DFT results

When Bi7O8(SO4)3 (P1, #1) is calculated with hybrid DFT (HSE06), the calculated electronic band gap is 1.7 eV. Experiment gives Cu2O (cuprite, Pn-3m) a band gap of 2.17 eV. When copper(I) oxide (Cu2O) (C2/m, #12) is calculated with r2SCAN+U+rVV10, the calculated electronic band gap is 1.0 eV. We ran DFT (r2SCAN) on GaIrO4 (Cmmm, #65) (remark: without spin-orbit coupling) and found that its calculated electronic band gap is 0.0 eV. We ran DFT (r2SCAN) on VNi3 (P2_1/m, #11) and found that its calculated electronic band gap is 0.0 eV. As measured, CdGa2Se4 (I-4) has a band gap of 2.43 eV (single crystal, photoelectric measurements). When cadmium gallium selenide (CdGa2Se4) (R3, #146) (start: r²SCAN) is calculated with GW (G0W0@r2SCAN), the calculated electronic band gap is 2.8 eV. When Sr5CaSi2O10 (P4cc, #103) is calculated with hybrid DFT (HSE06), the calculated electronic band gap is 5.3 eV. When RhHf7V7W5O48 (P1) is calculated with hybrid DFT (HSE06), the calculated electronic band gap is 3.5 eV. When Cs2Ba3Mo3Re2O20 (I-4, #82) is calculated with hybrid DFT (HSE06), the calculated electronic band gap is 4.8 eV. When Ta5NbIr4Pt2Al4Sb2 (C2, #5) is calculated with hybrid DFT (HSE06), the calculated electronic band gap is 0.3 eV. When Lu2Mg3O6 (R3m, #160) is calculated with hybrid DFT (HSE06), the calculated electronic band gap is 3.9 eV. We ran hybrid DFT (HSE06) on CsGaS2-mC64 (C2/c, #15) and found that its calculated electronic band gap is 3.8 eV. We ran r2SCAN+rVV10 on Na2HfTe3 (R-3, #148) and found that its calculated electronic band gap is 1.2 eV. When NaSi4As5 (P2_1/m, #11) is calculated with hybrid DFT (HSE06), the calculated electronic band gap is 1.1 eV. As measured, GeSe (orthorhombic, Pnma) has a band gap of 1.16 eV. We ran r2SCAN+rVV10 on germanium selenide (GeSe) (R-3m, #166) and found that its calculated electronic band gap is 0.1 eV. Experimentally, SnS (Pnma) has a band gap of 1.1 eV. When tin monosulfide (SnS) (Pnma, #62) is calculated with HSE06+D3, the calculated electronic band gap is 0.5 eV. In the lab, GaTaO4 (P2/c) shows a band gap of 4.61 eV (powder, diffuse reflectance). When gallium tantalate (GaTaO4) (I4_1md, #109) is calculated with HSEsol, the calculated electronic band gap is 4.0 eV.